Simulation summary

We ran r²SCAN on CsK₂NaGe₂Si₂ (Pnma, orthorhombic) and found that its V/N is 33.0 Å3/atom.
We ran r²SCAN on TiTaN₂ (R-3m, rhombohedral) and found that its V/N is 10.1 Å3/atom.
When Sr3Co2O6 (Cmce) is calculated with r2SCAN+U, the net magnetization is 0.00 μB per atom. In experiments on Sr3Co2O6 (R-3c), the saturation moment per atom is 0.4091 μB (powder, in a saturating field, SQUID magnetometry).
We ran r²SCAN on MgIr₂Zn₅ (Amm2, orthorhombic) and found that its volumetric mass density is 10.89 g/cm³, its formation energy with respect to competing phases is 81 meV atom⁻¹, its E_coh is 3.17 eV per atom and its density of states at the Fermi level is 0.32 per eV per atom.
When TlBa₂IrTa₂O₉ (P-3m1, trigonal) is calculated with HSE, the calculated band gap E_g is 3.08 eV.
We ran r²SCAN on Mg₁₀Sn₃B₇ (P-3, trigonal) and found that its net magnetization is 0.00 μB per atom.
When NiFe₂S₃ (R-3c, rhombohedral) (double counting: fixed, bands: r2scan, kelvin: 600) is calculated with r2SCAN+DMFT at 600 K with a fixed double counting, the share of the density of states projected onto magnetic ions at the poorer gap edge in dynamical mean-field theory (0 if there is no gap or a wide band sets it) is 0.00 % and the average long-lived magnetic moment of the Fe atoms from DMFT is 0.88 μ_B.
We ran r2SCAN+U on Co₅O₄(AsO₄) (F-43m, cubic) and found that its net magnetization is 0.57 μB per atom.
We ran HSE on Li24MnO13(O2) (P-1) and found that its calculated band gap E_g is 3.20 eV.
When Rb₄Ba₆Ni₅Ir₅O₃₀ (R-3m, rhombohedral) is calculated with r²SCAN (remark: the magnetic order is undecided), the net magnetization is 0.29 μB per atom.
We ran r²SCAN on barium pernitride (BaN₂) (I4/mmm, tetragonal) and found that its V/N is 18.7 Å3/atom. Experiment gives BaN2 (C2/c) a volume of 18.39 Å³/atom (295 K, diffraction).
We ran r²SCAN on Zr₄W₃Os₉ (Pm-3m, cubic) and found that its volumetric mass density is 16.88 g/cm³, its formation energy with respect to competing phases is 383 meV atom⁻¹, its E_coh is 7.43 eV per atom and its density of states at the Fermi level is 0.96 per eV per atom.
We ran r2SCAN+rVV10 on NiAuNO₅ (P-1, triclinic) and found that its heat of formation is -0.47 eV per atom.
When the (11-20) facet of WReC₂ (P6₃/mmc, hexagonal) is calculated with r²SCAN, the surface formation energy is 3.51 J/m^2.
When Y₂MgO₄ (Fd-3m, cubic) is calculated with r²SCAN, the V/N is 14.3 Å3/atom.
When Gd₂MnCrO₆ (P2₁/c, monoclinic) is calculated with r2SCAN+U, the formation energy with respect to competing phases is 23 meV atom⁻¹.